DFT results

Within PET-MAD-S 1.6 (machine-learned potential), hexagonal-diamond Ge (starting from the lonsdaleite prototype) is found to have a bulk modulus of 60 GPa. Experiment gives Ge (4-coordinated, Fd-3m) a bulk modulus of 75 GPa.
Within PBEsol, CrZrN₂ [P4/mmm] is found to have a crystallographic density Dx of 6.740 g/cc, an average nearest-neighbour interatomic distance of 2.179 Å, a length of lattice vector a of 3.111 Å, a unit cell dimension c of 4.357 Å and an average nearest-neighbor distance at the 6-coordinate Zr site of 2.193 Å.
Within r2SCAN, Ti₂PbBaO₆ [P4/mmm] is found to have a computed smallest direct gap of 2.304 eV.
Within mBJ, Hg₃S₂Se [P3m1] is found to have a computed smallest direct gap of 0.341 eV.
ZnMgO₂ [P4̄m2] (sheared by +4.5% between the [100] and [001] axes) was studied in PBE+D3, where its computed smallest direct gap equals 1.871 eV. Measurements on ZnMgO2 (alloy, P63mc) find a band gap of 4.5 eV (film).
Within rev-vdW-DF2, MgPd₂Li [Fm3̄m] is found to have an E_f of -0.58 eV per atom.
La₂RuBiO₆ [R3] was studied in vdW-DF-C09 (remark: doubtful: it relaxed to a cell whose proportions differ from the given one's by over 8%), where its D(E) averaged from about 0.2 eV below to about 0.2 eV above EF equals 0.361 states/eV per atom, its spin polarization ratio near the Fermi energy equals -93.08 % and its largest local spin magnetic moment μ_spin equals 0.738 Bohr magnetons.
Within MACE-MPA-0 (machine-learned potential), NiAg [P-6m2] is found to have an average volume per atom of 14.6 Å3/atom.
Within LDA, β′-AgZn is found to have a D(E) averaged from about 0.2 eV below to about 0.2 eV above EF of 0.251 states/eV per atom and a Fermi velocity averaged over the Fermi surface of 14.03 10⁵ m/s.
Within PBEsol, Mo₂Si₅C₇ [R3m] (at 8 GPa) is found to have a volumetric strain of -3.292 %.
matlockite-type BaFCl [P4/nmm] was studied in PBE, where its average volume per atom equals 23.9 Å3/atom. Experimentally, BaFCl (P4/nmm) has a volume of 23.25 Å³/atom (diffraction).
In₃Ni₂ [P3̄m1] (at 4 GPa) was studied in PBEsol, where its D(E) averaged from about 0.2 eV below to about 0.2 eV above EF equals 0.321 states/eV per atom.
Within MACE-MPA-0 (machine-learned potential), TaMg₄Ca [P6̄m2] is found to have a minimum optical phonon frequency ω_min at the Γ point (imaginary modes negative) of 32.69 cm⁻¹.
Within LDA, barium monoferrite (Fe₂BaS₄) (under uniaxial strain of -1% in the [100] direction) is found to have a total magnetic moment per atom of 0.00 Bohr magnetons per atom.
Within SCAN, a nanosheet of Mo₂S₃Se (uniaxial Δa/a0 = -0.75%, with a the shortest lattice vector) is found to have an average electron effective mass of 0.46 mₑ.
Within PBEsol+D3(BJ), AsI₃ [R3̄] (+1.6% [11̄00] uniaxial strain, lateral dimensions fixed) is found to have a computed smallest direct gap of 2.123 eV.